Calculated properties

CrB-type YSi (space group Cmcm) | RPBE | DOS within ~0.2 eV of EF 0.533 states/eV per atom | Fermi velocity averaged over the Fermi surface 4.340 10⁵ m/s
IrCoAl₂ (space group P4/mmm), uniaxially strained by +1.6% along [100] | PBE | DOS within ~0.2 eV of EF 0.274 states/eV per atom | Fermi velocity averaged over the Fermi surface 4.533 10⁵ m/s | degree of spin polarisation around EF 23.48 % | maximum site-projected spin moment 0.321 μ_B
Co₃Al₅ (space group Pm) | PBE | DOS within ~0.2 eV of EF 0.638 states/eV per atom
Hf₃ZrCAs₃ (space group Amm2) | PBE | DOS within ~0.2 eV of EF 0.378 states/eV per atom
CuAuO₂ (space group R3̄m), pressurized to 6 GPa | PBE | DOS within ~0.2 eV of EF 0.752 states/eV per atom | Fermi velocity averaged over the Fermi surface 2.854 10⁵ m/s | degree of spin polarisation around EF 9.68 % | maximum site-projected spin moment 0.563 μ_B
NbWSi (space group P6̄2m) | PBE (remark: doubtful) | DOS within ~0.2 eV of EF 0.370 states/eV per atom
Cr₂VWMn₄ (space group R3̄m) | LDA | DOS within ~0.2 eV of EF 1.343 states/eV per atom
CsMn₂P₂ (space group I4/mmm), (001)-plane biaxial strain: -0.8% | PW91 | DOS within ~0.2 eV of EF 0.704 states/eV per atom | degree of spin polarisation around EF -65.95 % | maximum site-projected spin moment 1.781 μ_B | energy relative to the unstrained structure 1.033 meV per atom | average of the two in-plane principal stresses (tension taken as positive) -0.922 GPa [experiment: unstrained CsMn2P2 (I4/mmm): ordered moment 2.94 μB (for Mn, 3.5 K, neutron powder diffraction)]
Mn₂AlB₂ MAB phase, uniaxially strained by +1.2% along [100] | PBE | DOS within ~0.2 eV of EF 0.513 states/eV per atom | degree of spin polarisation around EF 28.82 % | maximum site-projected spin moment 0.403 μ_B | energy relative to the unstrained structure 1.380 meV per atom | longitudinal stress in uniaxial tension (+) or compression (−) 4.258 GPa [experiment: unstrained Mn2AlB2 (Cmmm): ordered moment 0.71 μB (for Mn, 1.6 K, neutron powder diffraction)]
Pt₃Ni₃GeSi₂ (space group I4̄m2), (001)-plane biaxial strain: -0.75% | PBE | DOS within ~0.2 eV of EF 0.310 states/eV per atom | energy relative to the unstrained structure 1.393 meV per atom | average of the two in-plane principal stresses (tension taken as positive) -1.914 GPa
Au₃Ag₂Sn (space group C2/m), (001)-plane biaxial strain: +2.4% | PBE | DOS within ~0.2 eV of EF 0.269 states/eV per atom
TiZrN₂ (space group P4/mmm) | PBE | DOS within ~0.2 eV of EF 0.426 states/eV per atom | Fermi velocity averaged over the Fermi surface 7.185 10⁵ m/s
Fe₂Pt₃Co₃ (space group P4mm) | PBEsol | DOS within ~0.2 eV of EF 0.831 states/eV per atom | degree of spin polarisation around EF -35.82 % | maximum site-projected spin moment 2.900 μ_B
LuAsSe2Te2 (space group P-6m2) | LDA (VWN) | DOS within ~0.2 eV of EF 0.749 states/eV per atom
HgSiN₂ (space group P3m1), pressurized to 2.5 GPa | PBE (remark: doubtful) | DOS within ~0.2 eV of EF 0.084 states/eV per atom
CoAg (space group P6₃/mmc), cell parameters taken from CoPd | r2SCAN | DOS within ~0.2 eV of EF 0.546 states/eV per atom | Fermi velocity averaged over the Fermi surface 5.290 10⁵ m/s | degree of spin polarisation around EF -52.51 % | maximum site-projected spin moment 1.952 μ_B